Calculated properties

compound	symmetry	system	functional	remark	result	measured
stannite-type FeCu2GeS4	-	uniaxial [001] strain of +1.6%	PBE	not the ground state	density of states within about 0.2 eV of the Fermi level 0.246 states/eV per atom; spin polarisation near the Fermi level -54.06 %; largest spin moment on one atom 2.995 μB; energy relative to the unstrained cell 0.892 meV/atom; uniaxial stress, positive in tension 0.941 GPa	FeCu2GeS4 (I-42m): ordered moment 3.5 μB (for Fe, give or take 0.3, at 4.2 K, by neutron diffraction, on a powder)
Ca2Mg2HfScGe4	Amm2	-0.8% biaxial strain in the (001) plane	PBEsol	-	density of states within about 0.2 eV of the Fermi level 0.368 states/eV per atom; energy relative to the unstrained cell 1.443 meV/atom; mean in-plane stress, positive in tension -1.286 GPa	-
Al2MnVB2	Amm2	-	r²SCAN	-	density of states within about 0.2 eV of the Fermi level 0.277 states/eV per atom; spin polarisation near the Fermi level -20.16 %; largest spin moment on one atom 1.886 μB	-
NiTiSi4	Amm2	-	r²SCAN	-	density of states within about 0.2 eV of the Fermi level 0.518 states/eV per atom	-
ordered Ta0.5Nb0.5SSe	-	sheet, biaxial strain ε∥ = +1.6%	AM05	-	density of states within about 0.2 eV of the Fermi level 0.536 states/eV per atom; energy relative to the unstrained cell 5.267 meV/atom; mean in-plane stress, positive in tension 1.604 N/m	-
RuZrPb2O6	P4mm	-	RPBE	-	density of states within about 0.2 eV of the Fermi level 0.282 states/eV per atom; spin polarisation near the Fermi level -68.61 %; largest spin moment on one atom 1.315 μB	-
α-molybdenum disilicide	-	pressurized to 16 GPa	PBE	-	density of states within about 0.2 eV of the Fermi level 0.082 states/eV per atom	-
WTaSe2Te2	P-6m2	-3% [1-100] uniaxial strain, lateral dimensions fixed	revTPSS	-	density of states within about 0.2 eV of the Fermi level 0.547 states/eV per atom	-
Pt3Ta	Pmmn	-	r²SCAN	-	density of states within about 0.2 eV of the Fermi level 0.510 states/eV per atom	-
ReMoS4	P-6m2	-	rev-vdW-DF2	-	density of states within about 0.2 eV of the Fermi level 0.591 states/eV per atom; spin polarisation near the Fermi level 8.94 %; largest spin moment on one atom 0.240 μB	-
TaCo2	Fd-3m	-0.5% biaxial strain in the (111) plane	r²SCAN	-	density of states within about 0.2 eV of the Fermi level 0.831 states/eV per atom; spin polarisation near the Fermi level 15.01 %; largest spin moment on one atom 1.433 μB	-
Zn2CuIrSc4	R-3m	-	r²SCAN	-	density of states within about 0.2 eV of the Fermi level 0.484 states/eV per atom	-
CSi3	P3m1	+1% biaxial strain in the (0001) plane	GFN1-xTB (tight binding)	-	density of states within about 0.2 eV of the Fermi level 0.118 states/eV per atom; energy relative to the unstrained cell 2.053 meV/atom; mean in-plane stress, positive in tension 2.125 GPa	-
Al3CuLa	I4mm	-	LDA	-	density of states within about 0.2 eV of the Fermi level 0.291 states/eV per atom	-
AlSc2As3	P-6m2	-	r²SCAN	-	density of states within about 0.2 eV of the Fermi level 0.164 states/eV per atom	-
WTaSSe3	P3m1	uniaxial [11-20] strain of -3%	LDA	-	density of states within about 0.2 eV of the Fermi level 0.455 states/eV per atom	-
Co2Fe	P-6m2	-	LDA	doubtful	density of states within about 0.2 eV of the Fermi level 1.541 states/eV per atom; spin polarisation near the Fermi level -5.76 %; largest spin moment on one atom 1.459 μB	-
MoZr3N4	Cmmm	pressurized to 12 GPa	PBE	-	density of states within about 0.2 eV of the Fermi level 0.306 states/eV per atom	-
IrRu	P4/mmm	+2.25% (001) biaxial strain	PBE	-	density of states within about 0.2 eV of the Fermi level 1.014 states/eV per atom; mean Fermi velocity 6.385 10⁵ m/s; energy relative to the unstrained cell 23.21 meV/atom; mean in-plane stress, positive in tension 12.04 GPa	-
Ag2SrGe2	I4/mmm	-	optB88-vdW	-	density of states within about 0.2 eV of the Fermi level 0.321 states/eV per atom	-
CoNi3	Cmmm	+1% biaxial strain in the (001) plane	PBEsol	-	density of states within about 0.2 eV of the Fermi level 1.358 states/eV per atom; mean Fermi velocity 2.522 10⁵ m/s; spin polarisation near the Fermi level -77.44 %; largest spin moment on one atom 1.769 μB; energy relative to the unstrained cell 2.673 meV/atom; mean in-plane stress, positive in tension 4.590 GPa	unstrained CoNi3 (alloy, Fm-3m): ordered moment 1.9 μB (for Co, neutron diffuse scattering)
niobium mononitride	P6_3mc	-	AM05	-	density of states within about 0.2 eV of the Fermi level 0.290 states/eV per atom; mean Fermi velocity 3.264 10⁵ m/s; energy relative to the rocksalt structure 296.9 meV/atom	-
AlWN2	P3m1	-1.5% (0001) biaxial strain	PBE	-	density of states within about 0.2 eV of the Fermi level 0.663 states/eV per atom; mean Fermi velocity 2.406 10⁵ m/s; energy relative to the unstrained cell 7.152 meV/atom; mean in-plane stress, positive in tension -6.928 GPa	-
hexagonal close-packed rhodium metal	-	-	PBE	-	density of states within about 0.2 eV of the Fermi level 1.747 states/eV per atom	-